Compound	Symmetry	Case	Functional	Remark	Theoretical minimum direct band gap [eV]	experimental value
InSc₂Al₄N₇	R3m	-	BEEF-vdW	-	1.672	-
Cd2WMoN4	P-6m2	on the lattice of Zn2WMoN4	DFT-PBEsol	-	1.420	-
Cs₂SrF₄	I4/mmm	-	RS-DDH	-	10.12	-
tin(IV) iodide	I4̄2m	-	N12-SX	-	2.697	SnI4 (Pa-3): optical gap = 2.6 eV (film, UV-vis absorption)
MgTe₂O₅	C2/c	-	DFT-HSE06	-	3.901	-
C₄H₆Cl₁₀Si₄	P1̄	-	rVV10	-	4.870	-
CdSe	P63/mmc	-	DFT-HSE06	doubtful	0.868	CdSe (P63mc): band gap = 1.74 eV (300 K)
CaZnC₂O₆	R3̄	-	DD-r2SCANH	-	9.355	-
Pb3MgS4	Pmm2	-	HSEsol	-	0.919	-
Sr₄Sb₂S	I4/mmm	-	DFT-r2SCAN	-	1.439	-
Hf₄ZrSnN₈	Amm2	-	DFT-HSE06	-	1.406	-
PbHgS₂	P3m1	at 2 gigapascals	HSE06@PBE	-	1.766	-
Ba₄PbO₅	I4/m	-	DFT-r2SCAN	-	2.933	-
ordered Cs₀.₅Rb₀.₅O	C2/c	constrained to the CsKO₂ lattice	GW (G0W0@r2SCAN)	-	3.954	-
CB4Cl6O	R3m	at 1 GPa	DFT (LDA)	-	3.788	-
Tl₂AgRhCl₆	Fm3̄m	-	DFT-HSE06	-	2.181	-
C₄H₁₁NO₂S	Pmn2₁	-	evGW@r2SCAN	-	10.31	-
kawazulite (Bi₂Te₂Se)	-	+1.5% uniaxial strain parallel to [11̄00]	r2SCAN+D4	-	0.413	unstrained Bi2Te2Se (R-3m): band gap = 0.3 eV
Mg2Cd2ZnSe5	P1	on the lattice of Mg2Cd2ZnS5	DFT-HSE06	-	2.939	-
red lead (Pb₃O₄)	-	under biaxial strain of +2% in the (100) plane, other dimensions fixed	DFT-HSE06	-	2.083	-
zinc metagermanate	R3̄c	-	PBE0	-	4.546	-
alpha-lead dioxide	Pbcn	-2.4% uniaxial strain parallel to [100]	HSE12	-	0.460	-
ordered In₀.₅Al₀.₅P₀.₂₅Sb₀.₇₅	P4̄m2	-	DFT-HSE06	-	1.073	-
SiHBr₃	P6₃	at 8 gigapascals	DFT-r2SCAN	-	4.376	-
Be₂PN₃	Cmc2₁	-	DD-RSH-CAM	-	7.521	-
C8H26Al2N4	P-1	at 6 GPa	SCAN+rVV10	-	4.394	-
Cd₄Mg₂SeTe₅	Cm	-	DFT-r2SCAN	-	1.584	-
ordered Ge₀.₂₅Si₀.₇₅O₂	P2/m	-	GW (G0W0@PBE)	-	6.554	-
cadmium telluride	P4₂/mnm	[001]–[110] shear strain: +1.12%	GLLB-SC	-	1.507	unstrained CdTe (zincblende, F-43m): band gap = 1.49 eV (298 K, direct)
CsBiF4	C2	-	rev-vdW-DF2	-	4.812	-
C₄H₆N₆O₃	C2/c	at 1 gigapascals	HSE06+D3	-	3.462	-
LiTiPtGa	F4̄3m	-	DFT-PBEsol	-	1.529	-